DFT results

hybrid DFT (HSE06) run on SiC in P-6m2, biaxial ε∥ = -1%, (0001) plane finished: theoretical band-gap energy = 2.49 eV [experimental value: unstrained SiC (6H, P63mc): band gap 3.05 eV (298 K)]
DFT-PBEsol run on Al2PAs in I-42d finished: theoretical band-gap energy = 1.36 eV
DFT-PBEsol run on cubic BAs, P = 10 GPa finished: κl,avg (300 K) = 1223 W/(m·K), directionally averaged lattice thermal conductivity at room temperature without isotope scattering = 1387 W/(m·K) [experimental value: BAs (cubic, F-43m) at ambient pressure: thermal conductivity 1300 W/(m K)]
PW91 run on alpha-B, biaxial ε∥ = -2.4%, (10-10) plane finished: hole effective mass (harmonic mean over directions) = 0.278 mₑ [experimental value: unstrained B (β-rhombohedral, R-3m): hole mass 1.8 m_e]
DFT-PBEsol run on Ti2CGe in P63/mmc, in the unit cell of Ti2CS finished: ρab (phonon-limited, 300 K) = 34.95 μΩ-cm, phonon-limited resistivity along the c axis at room temperature = 29.08 μΩ-cm, λe-ph = 0.598, electron mean free path λ (300 K) = 3.701 nm [experimental value: unstrained Ti2CGe (211 MAX phase, P63/mmc): resistivity 30 μΩ cm (300 K)]
DFT-PBE run on TiVCN in P3m1 finished: formation energy per atom = -0.92 eV per atom
PET-OMAD-S (machine-learned potential) run on K-Sn-Bi compound KSnBi in P63mc finished: volume per atom = 37.6 Å³/atom
DFT-PBE run on tetragonal PbTiO3, P = 15 GPa finished: volume per atom = 11.7 Å³/atom [experimental value: PbTiO3 (P4mm) at ambient pressure: volume 12.68 Å³/atom (298 K, diffraction)]
DFT-PBEsol run on AlB2-type ScB2 in P6/mmm, at 6 GPa finished: volume per atom = 9.6 Å³/atom [experimental value: ScB2 (P6/mmm) at ambient pressure: volume 10.08 Å³/atom (diffraction)]
DFT-PBEsol run on cesium tin iodide (Cs2SnI6) in Fm-3m finished: aggregate compressional wave velocity VP = 1.938 km s⁻¹, polycrystalline transverse sound velocity = 1.043 km s⁻¹, Debye temperature from elastic wave velocities = 99.04 K
PBEsol+SOC run on Nb2WCN2 in P-6m2 (remark: doubtful: it includes the strain energy of another functional's geometry) finished: formation energy per atom = -0.76 eV per atom
PET-OMAD-S (machine-learned potential) run on wurtzite BeO, P = 6 GPa (remark: without LO-TO splitting) finished: highest phonon wavenumber at q = 0 (without LO–TO splitting) = 883 cm⁻¹ [experimental value: BeO (bromellite, P63mc) at ambient pressure: highest zone-centre phonon 1097 cm⁻¹ (Raman)]